{"compound": "bcc iron", "space_group": "No. 229", "system": "(111) surface plane, film thickness 4.8 Å", "lab value": "Fe (Im-3m): mean surface energy = 2 J/m² (rounded value)", "method": "EAM (force field)", "specific surface energy [J/m2]": 1.85}
{"compound": "ordered Ge0.5Si0.5O2", "space_group": "No. 14", "system": "(001) surface plane, film thickness 9.4 Å", "method": "vdW-DF-cx", "remark": "doubtful: it includes the strain energy of another functional's geometry", "specific surface energy [J/m2]": 2.01}
{"compound": "Mo4ReS10", "space_group": "Cm", "system": "sheet, 2 layers", "method": "PBE+D3(BJ)", "cleavage energy E_cl [J/m2]": 0.59}
{"compound": "cubic Ag2O", "space_group": "Pn-3m", "system": "(111) surface, 10.9 Å film", "method": "DFT (LDA)", "remark": "doubtful: it includes the strain energy of another functional's geometry", "specific surface energy [J/m2]": 0.76}
{"compound": "RuIr", "space_group": "No. 59", "system": "(001) surface plane, film thickness 9.5 Å", "method": "rev-vdW-DF2", "work function Φ [eV]": 5.13}
{"compound": "yttrium antimonide", "space_group": "No. 71", "method": "DFT-PBE", "density of states within about 0.4 eV of the Fermi energy [states/eV per atom]": 0.166, "ħω_p (directional average) [eV]": 2.524, "orientation-averaged ρλ product [10⁻¹⁶ Ω m²]": 55.96}
{"compound": "β-gallium(II) sulfide", "space_group": "No. 194", "lab value": "formation enthalpy = -46.4 kcal/mol (298 K, combustion calorimetry)", "method": "optB88-vdW", "remark": "doubtful: it includes the strain energy of another functional's geometry", "formation energy per atom [eV atom⁻¹]": -0.79}
{"compound": "HfZrAl6", "space_group": "I4mm", "system": "(100) surface, 8.0 Å film", "method": "PET-OMat-S (machine-learned potential)", "specific surface energy [J/m2]": 1.60}
{"compound": "AgGa2", "space_group": "No. 123", "system": "neutral Ga vacancy (V(Ga)), supercell of 24 atoms", "method": "DFT-PBE", "mean outward NN displacement Δr around the defect [Å]": -0.120, "largest host-atom relaxation distance [Å]": 0.585}
{"compound": "SnPbZrTiO6", "space_group": "No. 160", "method": "MACE-MPA-0 (machine-learned potential)", "volume per atom [Å³ per atom]": 14.1}
{"compound": "NbW2Mo2C5", "space_group": "No. 156", "system": "Ti on the W site (Ti(W)) (site 2 of 2), 1 of 8 replaced", "method": "DFT-PBEsol", "energy of substitution [eV]": 0.44}
{"compound": "ordered W0.5Mo0.5Se2", "space_group": "No. 187", "system": "In on the W site (In(W)), 1 of 4 replaced", "method": "rev-vdW-DF2", "unit-cell parameter a [Å]": 3.376, "c [Å]": 12.90, "mean dopant-site bond length (CN = 6) [Å]": 2.683, "volume change per atom [%]": 3.147}
{"compound": "AuCuSb2", "space_group": "No. 164", "method": "DFT-PBE", "formation energy per atom [eV atom⁻¹]": 0.08}
{"compound": "CdGeI6", "space_group": "No. 149", "system": "2D sheet, layer number N = 1", "method": "PBE+D3", "computed lowest direct band-gap energy E_dir [eV]": 0.390}
{"compound": "CuPt-ordered InGaSb2", "space_group": "R3m", "system": "(11-20) surface, 8.9 Å film", "method": "DFT-PBEsol", "specific surface energy [J/m2]": 0.45}
{"compound": "CoCu", "space_group": "No. 166", "system": "(11-20) surface plane, film thickness 8.6 Å", "method": "DFT-PBE", "density of states within about 0.2 eV of the Fermi energy [states/eV per atom]": 0.974, "electron spin polarization in an energy window around E_F [%]": -66.05, "maximum atom-resolved spin moment [μB]": 1.776}
{"compound": "ordered InSb0.5As0.5", "space_group": "No. 115", "lab value": "InSb0.5As0.5 (alloy, zinc blende, F-43m): band gap = 0.11 eV (film, 5 K, magneto-infrared transmission)", "method": "DFT-HSE06", "computed E_gap [eV]": 0.18}
{"compound": "PbBi2ZrO6", "space_group": "No. 146", "method": "DFT-r2SCAN", "computed largest E_g near the Fermi energy [eV]": 2.511, "computed HOMO-LUMO gap [eV]": 2.511}
{"compound": "TiTaAl4", "space_group": "No. 38", "system": "(010) surface plane, film thickness 7.8 Å", "method": "DFT-PBEsol", "density of states within about 0.2 eV of the Fermi energy [states/eV per atom]": 0.507}
{"compound": "indium phosphide", "system": "(110) surface plane, film thickness 6.2 Å", "lab value": "surface energy = 0.86 J/m² (single crystal, (110) face, indentation bend fracture)", "method": "CHGNet 0.3.0 (machine-learned potential)", "specific surface energy [J/m2]": 0.22}
{"compound": "NiAl2", "space_group": "No. 71", "system": "(001) surface plane, film thickness 16.0 Å", "method": "DFT-r2SCAN", "remark": "doubtful: it includes the strain energy of another functional's geometry", "specific surface energy [J/m2]": 1.83}
{"compound": "Li2AgCu2Cl5", "space_group": "No. 12", "method": "DFT-PBEsol", "average distance between Ag and its 6 nearest neighbours [Å]": 2.738, "average distance between Li and its 6 nearest neighbours [Å]": 2.633}
{"compound": "AgZn2", "space_group": "No. 194", "system": "(10-10) surface plane, film thickness 13.1 Å", "method": "MACE-MPA-0 (machine-learned potential)", "specific surface energy [J/m2]": 0.74}
{"compound": "ordered Mg0.5Zn0.5Se", "space_group": "No. 160", "system": "(11-20) surface plane, film thickness 6.2 Å", "method": "SevenNet-0 (machine-learned potential)", "specific surface energy [J/m2]": 0.43}